We ran HSEsol on monoclinic InLiGe2Se6 [No. 9] and found that its volume is 27.1 Å³ per atom.
We ran HSE06+D3 on trigonal ZrP2O6F2 [No. 164] and found that its volume is 13.7 Å³ per atom.
When orthorhombic AuSmAs2 [No. 62] is calculated with r2SCAN meta-GGA, the volume is 21.4 Å³ per atom.
We ran r2SCAN meta-GGA on tetragonal GaInMgO4 [No. 91] and found that its volume is 11.2 Å³ per atom.
We ran r2SCAN+U on orthorhombic VMg2O3 [No. 71] and found that its volume is 9.6 Å³ per atom.
When triclinic Mo4Gd2O15 [No. 2] is calculated with r2SCAN+U, the volume is 15.2 Å³ per atom. Experiment gives it a volume of 15.09 Å³/atom (296 K, diffraction).
When monoclinic Al2Ge2O7 [No. 14] is calculated with r2SCAN meta-GGA, the volume is 11.4 Å³ per atom. Experiment gives Al2Ge2O7 (C2/c) a volume of 11.39 Å³/atom (diffraction).
We ran r2SCAN meta-GGA on orthorhombic Sn3RbAs3 [No. 62] and found that its volume is 31.4 Å³ per atom.
When monoclinic potassium hydroxide [No. 14] is calculated with optB86b-vdW, the volume is 13.5 Å³ per atom. In the lab, KOH (P21/c) shows a volume of 14.04 Å³/atom (diffraction).
We ran r2SCAN meta-GGA on orthorhombic Sn5Pd3Y2 [No. 36] and found that its volume is 22.0 Å³ per atom.
When tetragonal HgCu2GeTe4 [No. 82] is calculated with r2SCAN+rVV10, the volume is 28.2 Å³ per atom.
We ran r2SCAN meta-GGA on Sc5Si2Bi2 [Cmce] and found that its volume is 22.3 Å³ per atom.
We ran r2SCAN meta-GGA on orthorhombic TiZrC [No. 74] and found that its volume is 15.4 Å³ per atom.
When orthorhombic AlCa3As3 [No. 62] is calculated with r2SCAN+rVV10, the volume is 24.3 Å³ per atom.
When (C4H4N2)(C2I2) [P-1] is calculated with r2SCAN+rVV10, the volume is 15.1 Å³ per atom. In experiments on (C4H4N2)(C2I2) (P-1), the volume is 15.73 Å³/atom (293 K, diffraction).
We ran HSE06 hybrid DFT on monoclinic CdHg2S3 [No. 9] and found that its volume is 25.8 Å³ per atom.
We ran r2SCAN meta-GGA on thiospinel Rh2CuS4 and found that its volume is 16.8 Å³ per atom. As measured, Rh2CuS4 (Fd-3m) has a volume of 16.76 Å³/atom (diffraction).
When Zr3TaCo8 [R3m] is calculated with r2SCAN meta-GGA, the volume is 13.7 Å³ per atom.
When monoclinic Zr2Hf5N2 [No. 12] is calculated with r2SCAN meta-GGA, the volume is 18.2 Å³ per atom.
We ran r2SCAN meta-GGA on trigonal In2Pd3Zr [No. 164] and found that its volume is 17.7 Å³ per atom.
When CaAl2Si2 [P-3m1] is calculated with r2SCAN meta-GGA, the volume is 21.0 Å³ per atom. When it is measured, the volume is 21.11 Å³/atom (diffraction).
When monoclinic Nb6SrO16 [No. 8] is calculated with HSE06 hybrid DFT, the volume is 12.9 Å³ per atom.
We ran HSE06 hybrid DFT on monoclinic Ca2Si5N8 [No. 9] and found that its volume is 12.0 Å³ per atom.
When orthorhombic Y3SbSe2 [No. 71] is calculated with r2SCAN meta-GGA, the volume is 25.9 Å³ per atom.